| crystal | symmetry | case | functional | remark | result | lab value |
|---|---|---|---|---|---|---|
| MgInAl | Imma | - | PET-OMAD-S (machine-learned potential) | - | V/N 22.0 A^3/atom | - |
| GeSSe | P21/m | - | rVV10 | - | lowest Γ-point phonon frequency excluding acoustic modes (imaginary reported as negative) 77.54 cm-1 | - |
| YVSe4 | I41/a | - | AM05 | doubtful: the cell is unstable against strain in DFT | C11 96.02 GPa; C12 56.38 GPa; C13 50.28 GPa; C33 79.84 GPa; C44 10.74 GPa | - |
| MgAgF3 | R-3 | - | r2SCAN | - | formation energy -2.73 eV per atom | - |
| trigonal BaSi2 | - | - | HSEsol | without LO-TO splitting | highest optical phonon frequency at Γ 424 cm-1 | BaSi2 (orthorhombic, Pnma): highest zone-centre phonon = 486 cm⁻¹ (film, Raman microscopy) |
| MoTi4C5 | I4/m | - | r2SCAN | - | density 5.708 g/cm^3; mean distance to the closest neighbouring atom 2.142 Å; lattice parameter along the a axis 6.843 Å; lattice constant c 4.317 Å; average distance from the Mo site to its 6 nearest neighbors 2.170 Å | - |
| CsScS2 | P-3m1 | - | rev-vdW-DF2 | - | V/N 25.6 A^3/atom | - |
| TiW3 | P2/m | - | MACE-MPA-0 (machine-learned potential) | - | formation energy -0.08 eV per atom | - |
| Pb3SnSeTe3 | P4/mmm | ε_biax = +1% in the (001) plane | PET-OMat-S (machine-learned potential) | - | lowest Γ-point phonon frequency excluding acoustic modes (imaginary reported as negative) -52.61 cm-1 | - |
| ZnGa2SiAs4 | I-42m | ε_biax = +1% in the (100) plane | r2SCAN | without LO-TO splitting | highest optical phonon frequency at Γ 380 cm-1 | - |
| Nb2Al | I4/mmm | keeping the Nb2In lattice | HSE06 | - | DOS near EF (about ±0.2 eV) 0.612 states/eV per atom; average band velocity magnitude at EF 4.564 10⁵ m/s | - |
| Sc2AlN3 | I4/mmm | at 3 GPa | HSE06 | - | theoretical E_gap 1.28 eV | - |
| Ba2ScBiO6 | R-3 | - | WC | - | effective mass of electrons 0.55 mₑ | - |
| MgHg2ZnTe4 | Pmm2 | - | r2SCAN0 | - | theoretical E_gap 2.04 eV | - |
| CaCo2O6 | P-31m | - | r2SCAN | - | DOS near EF (about ±0.2 eV) 0.548 states/eV per atom; spin polarisation near the Fermi level -100 %; maximum local spin moment 1.085 μ_B | - |
| Ag6In | C2/m | - | PBEsol | - | formation energy -0.04 eV per atom | - |
| Ba2NbO4 | I4/mmm | - | r2SCAN | - | DOS near EF (about ±0.2 eV) 0.414 states/eV per atom | - |
| KMgRhH6 | F-43m | - | mBEEF | - | effective mass of electrons 0.63 mₑ | - |
| MgHf2C | R3m | - | SCAN | - | formation energy -0.55 eV per atom | - |
| 2H-WS2 | P63/mmc | - | r2SCAN+D3(BJ) | - | lowest Γ-point phonon frequency excluding acoustic modes (imaginary reported as negative) 25.78 cm-1 | - |
| CsKGe2F6 | Pm | - | LDA | - | theoretical minimum direct energy gap 3.074 eV | - |
| OsHBr6 | C2/m | - | r2SCAN+D3(BJ) | - | lattice parameter along the a axis 6.554 Å; unit-cell parameter b 11.15 Å; lattice constant c 6.381 Å; density 5.165 g/cm^3; mean distance to the closest neighbouring atom 2.160 Å; cell angle beta (conventional cell) 112.4 degrees | - |
| Mo2AlC | P6_3/mmc | keeping the Ta2AlC lattice | HSE06 | - | theoretical E_gap 0.00 eV | - |
| K2P2SO5 | Imm2 | - | SevenNet-l3i5 (machine-learned potential) | - | lowest Γ-point phonon frequency excluding acoustic modes (imaginary reported as negative) -37.12 cm-1 | - |
| BaSrSbF | P4/nmm | on the lattice of BaSrBiF | PBEsol | without LO-TO splitting | highest optical phonon frequency at Γ 205 cm-1 | - |
| VRuPt2 | P4/mmm | - | PBEsol | - | V/N 13.9 A^3/atom | - |
| Ag2TiS3 | Cc | - | PBEsol | doubtful | effective mass of electrons 1.08 mₑ | - |
| SrAl2O4 | P2_1/m | - | vdW-DF | - | formation energy -3.30 eV per atom | SrAl2O4 (P21): formation enthalpy = -2340.5 kJ/mol (298 K) |
| Ti3Co | P6_3/mmc | keeping the Ti3Ga lattice | r2SCAN | without LO-TO splitting | highest optical phonon frequency at Γ 306 cm-1 | - |
| MgBi2O6 | P4_2/mnm | uniaxial strain ε = +3% along [001] | r2SCAN | - | average transverse strain -0.998 % | - |
| Li4CaSb2 | R-3m | - | PET-OMAD-S (machine-learned potential) | - | K0 32 GPa | - |
| Pb4CGe3 | P-4m2 | +1.5% biaxial strain in the (001) plane | rev-vdW-DF2 | - | lowest Γ-point phonon frequency excluding acoustic modes (imaginary reported as negative) 22.22 cm-1 | - |